When Sr2Ir2CuSi3 [Amm2] is calculated with r²SCAN, the mean atomic volume is 19 A^3/atom.
We ran r²SCAN on In5 Mg2 [P4/mbm] and found that its mean atomic volume is 24 A^3/atom.
We ran r2SCAN+rVV10 on La8Sb4Te3 [C2/m] and found that its mean atomic volume is 36 A^3/atom.
We ran r2SCAN+rVV10 on YInSeS [P-6m2] and found that its mean atomic volume is 27 A^3/atom.
When YFe2AlC [Cmcm] is calculated with r²SCAN, the mean atomic volume is 14 A^3/atom.
We ran r²SCAN on Mg3Ni2Si3 [Cmcm] and found that its mean atomic volume is 15 A^3/atom.
We ran r2SCAN+rVV10 on La2 O1 Sn1 [P4/nmm] and found that its mean atomic volume is 26 A^3/atom.
When O6 P4 S4 [I-4c2] is calculated with r2SCAN+rVV10, the mean atomic volume is 19 A^3/atom. In the lab, it shows a volume of 19.88 Å³/atom (diffraction).
When Ge1 K1 Rb1 S3 [C2/m] is calculated with r2SCAN+rVV10, the mean atomic volume is 29 A^3/atom.
We ran r²SCAN on Gd6 O12 Pu1 [R-3] and found that its mean atomic volume is 15 A^3/atom.
We ran r2SCAN+rVV10 on Bi1 Br1 Cl2 [Cm] and found that its mean atomic volume is 33 A^3/atom.
When Ce2 La1 Pb1 Sn6 [Cmmm] is calculated with r²SCAN, the mean atomic volume is 28 A^3/atom.